Computed values

Crystal	Space group	Case	Functional	Remark	Result	observed
FeVTa₆	I4/mmm	(100) face, t_film = 11.2 Å	HSE06	-	WF 4.83 eV	-
BiSnIn₃	C2/m	(110) face, t_film = 8.3 Å	HSE06	-	calculated energy gap 0.00 eV	-
SnGe₂Si₅	P3m1	neutral vacancy on the Sn sublattice (next to 3 Ge and 1 Si), 48 atoms/cell	HSE06	-	DOS near EF (about ±0.4 eV) 0.119 states/eV per atom	-
Zr₂HfSiC₄	P3m1	-	r²SCAN	-	volume 14.8 Å³ per atom	-
HgCsBrI₂	P2₁/m	(010) face, t_film = 16.8 Å	r²SCAN	-	E_surf 0.07 J/m^2	-
Al₄Co₂Ir	R-3m	neutral Co antisite on the Ir site, relative to the pure elements, supercell of 28 atoms	SevenNet-0 (machine-learned potential)	-	formation energy E_f 0.81 eV	-
SrMgAg2Ga2	P-3m1	(10-10) surface, 11.6 Å film	mTASK	-	calculated energy gap 0.00 eV	-
InScF₄	P-1	Ga dopant on a Sc site, substituted fraction x = 1/6	MACE-MPA-0 (machine-learned potential)	-	substitutional energy 5.32 eV	-
RuMoNb₂	Fm-3m	Fe dopant on a Mo site, substituted fraction x = 1/8	r2SCAN+rVV10	-	DOS near EF (about ±0.4 eV) 0.478 states/eV per atom; spin polarization near EF 3.68 %; cell spin magnetic moment 1.996 μB; largest single-site spin moment (m_max) 2.355 μB	-
Ga5P2As3	Imm2	-	r2SCAN+D3(BJ)	-	calculated energy gap 1.47 eV	GaAs0.6P0.4 (alloy, F-43m): band gap = 1.91 eV (300 K)
BaMgO2	Pnma	(001) surface, 6.0 Å film	r²SCAN	-	ionisation energy 4.85 eV	-
β-BeO	-	Se dopant on an O site, substituted fraction x = 1/16	HSE06	-	unit-cell parameter a 4.710 Å; unit cell dimension c 2.746 Å; avg. dopant–NN distance (4 neighbors) 2.025 Å; lattice volume change on a per-atom basis 7.601 %	-
MoWSe₃Te	Pmm2	As dopant on a Se site (site 2 of 3), substituted fraction x = 1/12	r2SCAN+D3(BJ)	-	unit-cell parameter a 3.373 Å; lattice parameter b 13.13 Å; unit cell dimension c 5.835 Å; avg. dopant–NN distance (3 neighbors) 2.524 Å; lattice volume change on a per-atom basis -1.123 %	-
CuAg₄	C2/c	(001) face, t_film = 9.2 Å	PET-OMat-S (machine-learned potential)	-	E_surf 0.76 J/m^2	-
Zn₂ZrSc	Fm-3m	(110) face, t_film = 7.0 Å	r²SCAN	-	E_surf 1.58 J/m^2	-
Rh3Cu3S8	R-3m	P substituting for S (next to 1 Cu and 3 Rh), 12.5% P	r2SCAN+D3(BJ)-ATM	-	DOS near EF (about ±0.4 eV) 0.650 states/eV per atom	-
NbMoPt4	Pmmm	-	r²SCAN	-	DOS near EF (about ±0.2 eV) 0.561 states/eV per atom	-
Ni₄Pd₃Co	I4/mmm	(100) face, t_film = 9.2 Å	SOGGA	-	magnetic moment per atom 0.75 μB/atom	-
Pd₄La₃	P2₁/m	neutral vacancy on the Pd sublattice (next to 6 La and 3 Pd), 28 atoms/cell	PBEsol	-	DOS near EF (about ±0.4 eV) 0.641 states/eV per atom	-
MoW₂Ta₂	R-3m	-	r2SCAN+SOC	-	volume 16.5 Å³ per atom	-
Al₆Y	P4/nbm	neutral interstitial O atom, Al-rich environment, 28 atoms per supercell	LDA	doubtful: it includes the strain energy of another functional's geometry	formation energy E_f -4.19 eV	-
delafossite CuGaO2	R-3m	-	LDA	-	calculated Eg (direct) 1.697 eV	CuGaO2 (Pna21): optical gap = 1.47 eV (at an unstated temperature, by diffuse reflectance, on a powder)
4H-SiC	P6₃mc	W dopant on a Si site (site 1 of 2), substituted fraction x = 1/16	HSE06	-	substitutional energy 4.86 eV	-
BiInO₂	R-3m	(10-10) face, t_film = 8.7 Å	HSE06	doubtful: it includes the strain energy of another functional's geometry	E_surf 0.76 J/m^2	-